First-principles data

* Ag₂Hg₇ in P3̄1m, #162: DFT-PBEsol E_form 0.05 eV/atom
* ScCdGa in P-6m2: OFR2 atomic volume 19.1 Å3/atom
* Ni₂IrV₂Si₄ in P3m1, #156: rMS-RPBEl net spin moment 0.19 μB per atom
* C6H4BrNO3 in P21/c: r2SCAN+rVV10 directionally averaged hole effective mass (harmonic mean) 1.331 m_0
* 2H-GaCuO₂ in P6₃/mmc, #194: DFT-PBEsol atomic volume 10.9 Å3/atom; vs measured: GaCuO2 (R-3m): volume = 11.32 Å³/atom (diffraction)
* NaSr4Ta3O12 in Im-3m: r2SCAN+rVV10 effective mass of electrons 0.75 m_0
* Ta₂Ti in P6₃/mmc, #194: DFT-HSE06 mean density of states in a window of roughly ±0.4 eV centred on EF 1.441 states/eV per atom
* CuNi₅Sb₂ in R3m, #160, R3m order with 75% unlike pairs: DFT-PBEsol E_form -0.07 eV/atom
* PtCoSi in P4/nmm, #129, -2.25% uniaxial strain along [001], other dimensions held: DFT-r2SCAN mean NN distance 2.271 Å, shortest Si–neighbor distance in the first coordination shell 2.239 Å, longest Si bond length in the first coordination shell 2.635 Å
* Ti₂ZrPb₃O₉ in Cmmm, #65, at 6 GPa: DFT-r2SCAN length of lattice vector a 5.616 Å, lattice constant b 16.83 Å, unit-cell edge length c 3.996 Å, calculated density 8.374 g cm⁻³, mean NN distance 2.082 Å, average of the 12 shortest interatomic distances from the Pb site 2.815 Å
* AlCuAgMn in F4̄3m, #216, +1% biaxial strain in the (001) plane: DFT-PBEsol net spin moment 0.91 μB per atom
* In₃Au₃Ni₄ in P2/m, #10: DFT-PBEsol atomic volume 16.4 Å3/atom